Computed values

| compound | symmetry | system | experimental value | theory | remark | result |
|---|---|---|---|---|---|---|
| indium(II) sulfide | - | two-dimensional (2D) nanosheet, uniaxial strain ε_yy = +3.2%, y in-plane and ⊥ shortest lattice vector | - | GGA-PBEsol | - | average electron effective mass 0.23 m₀ |
| cubic tripotassium bismuthide | - | - | - | GGA-PBEsol | - | polycrystalline Poisson's ratio ν (Hill average) 0.277 |
| CuSn3O4 | P4mm | at 3 GPa | - | GGA-PBE | - | net spin moment 0.1 Bohr magnetons per atom |
| HfTiS2Se2 | - | two-dimensional (2D) nanosheet, uniaxial Δa/a_0 = +0.8%, with a the shortest lattice vector | - | PBEsol+SOC | - | electronic density of states near the Fermi level (within about 0.2 eV) 0.099 states/eV per atom |
| InGa2TiSb4 | Pmm2 | - | - | GGA-PBEsol | - | V/N 31 Å³/atom |
| manganese disulphide | Fd-3m | - | MnS2 (Pa-3): volume 18.76 Å³/atom (diffraction) | rev-vdW-DF2 | - | V/N 17 Å³/atom |
| ThAs2 | P4/nmm | - | - | PET-OMat-S (machine-learned potential) | - | formation energy per atom -1.0 eV/atom |
| V3Cr3B | Fd-3m | - | - | GGA-PBE | - | formation energy per atom -0.1 eV/atom |
| antifluorite diberyllium carbide | - | +1.5% axial strain in the [110] direction | - | GGA-PBEsol | without LO-TO splitting | ω_max(Γ) 711 cm^-1 |
| Fe2Co3Ni3 | Pmmm | +4.5% biaxial strain in (001), no Poisson relaxation | - | GGA-PBEsol | - | electronic density of states near the Fermi level (within about 0.2 eV) 0.906 states/eV per atom; DOS spin polarization near E_F -65.39 %; largest local spin magnetic moment μ_spin 2.735 μ_B; mean in-plane normal stress in the tension-positive convention 17.45 GPa |
| PbHgSe2 | R-3m | pressure: 1 GPa | - | MACE-MPA-0 (machine-learned potential) | - | V/N 26 Å³/atom |
| SnZrF6 | - | two-dimensional (2D) nanosheet, under an in-plane biaxial strain of -1% | - | HSE06@PBE | - | ionization potential (IP) 7.8 eV |
| HfZr2TiO8 | P-4m2 | pressure: 4 GPa | - | GGA-PBE | - | unit cell dimension a 3.546 Å; unit-cell edge length c 10.41 Å; crystal density 6.811 g cm⁻³; average nearest-neighbor distance ⟨d_NN⟩ 2.029 Å; minimum first-shell distance around Zr 2.039 Å; largest Zr–ligand distance in the first coordination shell 2.049 Å |
| ScGa2AlN4 | Cm | - | - | GGA-PBE | - | Sc-site bond length averaged over the 4 nearest neighbours 2.064 Å |
| In3N2Sb | I-4m2 | - | - | GGA-PBEsol | - | crystal density 6.602 g cm⁻³; average nearest-neighbor distance ⟨d_NN⟩ 2.301 Å; unit cell dimension a 3.740 Å; unit-cell edge length c 17.78 Å; N-site bond length averaged over the 4 nearest neighbours 2.200 Å |
| Fe2IrNi2 | R-3m | - | - | MACE-MPA-0 (machine-learned potential) | not the ground state | isotropic shear modulus μ (Hill approximation) 71.59 GPa; E_Hill 190.0 GPa; C11 318.9 GPa; C12 136.4 GPa; C13 114.0 GPa; C33 286.3 GPa |